First-principles data

With r²SCAN, we obtain for CsLiCd3O4 (Cm, no. 8) a min. optical phonon freq. at Γ (imag. as negative) of 57.10 cm-1. With SevenNet-l3i5 (machine-learned potential), we obtain for MnPtNi4 (Cmmm, no. 65) a min. optical phonon freq. at Γ (imag. as negative) of 117.2 cm-1. Calculations on NbV3Ni8 (Immm, no. 71) (+1% biaxial strain in the (001) plane, other dimensions held) with CHGNet 0.3.0 (machine-learned potential) yield a min. optical phonon freq. at Γ (imag. as negative) of -77.82 cm-1. Calculations on L12 Pt3Al (-2.25% uniaxial strain along [111], other dimensions held) with MEAM (force field) yield a min. optical phonon freq. at Γ (imag. as negative) of 134.3 cm-1. Calculations on LaRu2Si2N (I4/mmm, no. 139) with GGA-PBEsol yield a min. optical phonon freq. at Γ (imag. as negative) of 80.93 cm-1. Calculations on In5AlP6 (P3m1) with PET-MAD-S 1.6 (machine-learned potential) yield a min. optical phonon freq. at Γ (imag. as negative) of 35.53 cm-1. Calculations on In3SeS (P2/m) with HSE yield a min. optical phonon freq. at Γ (imag. as negative) of 25.85 cm-1. Calculations on ScGaAl2N4 (Pmm2, no. 25) (+2% biaxial strain in the (001) plane, other dimensions held) with GGA-PBEsol yield a min. optical phonon freq. at Γ (imag. as negative) of 154.9 cm-1, a mean electronic dielectric constant ε∞ of 5.747 and an orientationally averaged refractive index in the long-wavelength limit of 2.397. Calculations on AlN (F-43m) (-1.5% biaxial strain in the (001) plane) with GGA-PBEsol yield a min. optical phonon freq. at Γ (imag. as negative) of 659.3 cm-1, a lattice thermal conductivity at 300 K, averaged over x, y and z of 311.5 W/m·K, a phonon thermal conductivity κph in the plane normal to c at 300 K of 306.5 W/m·K, a phonon thermal conductivity along the c-axis at 300 K of 321.4 W/m·K and an isotopically pure lattice thermal conductivity κ_pure at 300 K, averaged over x, y and z of 312.0 W/m·K. In the lab, unstrained AlN (P63mc) shows a thermal conductivity of 285 W/(m K) (295 K) and a thermal conductivity of 260 W/(m K) (ceramic, >99.8% purity). In the lab, unstrained AlN (wurtzite, P63mc) shows a thermal conductivity of 2.85 W/(cm K) (300 K, highest measured value). Calculations on LaAu2InO4 (P-3m1, no. 164) with GGA-PBEsol yield a min. optical phonon freq. at Γ (imag. as negative) of 21.56 cm-1. Calculations on YInSc2Te2 (P4mm) (-0.8% biaxial strain in the (001) plane) with GGA-PBEsol yield a min. optical phonon freq. at Γ (imag. as negative) of 40.59 cm-1. Calculations on HfAlSe (P4/nmm, no. 129) with r²SCAN yield a min. optical phonon freq. at Γ (imag. as negative) of 83.23 cm-1. With r2SCAN+D3(BJ), we obtain for Sb4Se4TeS (P2/m, no. 10) (-1.5% biaxial strain in the (001) plane) a min. optical phonon freq. at Γ (imag. as negative) of -25.24 cm-1. Calculations on TiTe2 (P6_3mc, no. 186) with optPBE-vdW yield a min. optical phonon freq. at Γ (imag. as negative) of 17.92 cm-1. With Tersoff (force field), we obtain for GeSi3 (P2/m) (-1% biaxial strain in the (010) plane) a min. optical phonon freq. at Γ (imag. as negative) of 132.5 cm-1. Calculations on L12 TaIr3 (Pm-3m) with HSE yield a min. optical phonon freq. at Γ (imag. as negative) of 127.7 cm-1. With GGA-PBEsol, we obtain for Ca2N2F (C2/c, no. 15) (+2% biaxial strain in the (001) plane, other dimensions held) a min. optical phonon freq. at Γ (imag. as negative) of 137.5 cm-1. With MACE-MPA-0 (machine-learned potential), we obtain for NbNi3 (Pm-3m) a min. optical phonon freq. at Γ (imag. as negative) of 127.7 cm-1. Calculations on TiAl7 (P2/m, no. 10) with PET-OMAD-S (machine-learned potential) yield a min. optical phonon freq. at Γ (imag. as negative) of 105.9 cm-1. With HSE, we obtain for CsKIn2O2 (Cm, no. 8) (+1.2% shear strain between [001] and [010]) a min. optical phonon freq. at Γ (imag. as negative) of 50.29 cm-1. With HSE, we obtain for NaLa2TaO6 (P21/c) (+1.5% shear strain between [010] and [100]) a min. optical phonon freq. at Γ (imag. as negative) of 59.96 cm-1. With HSE, we obtain for CoCN2 (P6_3/mmc, no. 194) (-1% biaxial strain in the (0001) plane) a min. optical phonon freq. at Γ (imag. as negative) of 79.74 cm-1. With HSE, we obtain for Mn2RhGe (P4/mmm, no. 123) a min. optical phonon freq. at Γ (imag. as negative) of 122.5 cm-1. Calculations on BeHg2Zn2Se5 (I-4m2, no. 119) (+2.4% uniaxial strain along [100]) with r²SCAN yield a min. optical phonon freq. at Γ (imag. as negative) of 22.48 cm-1.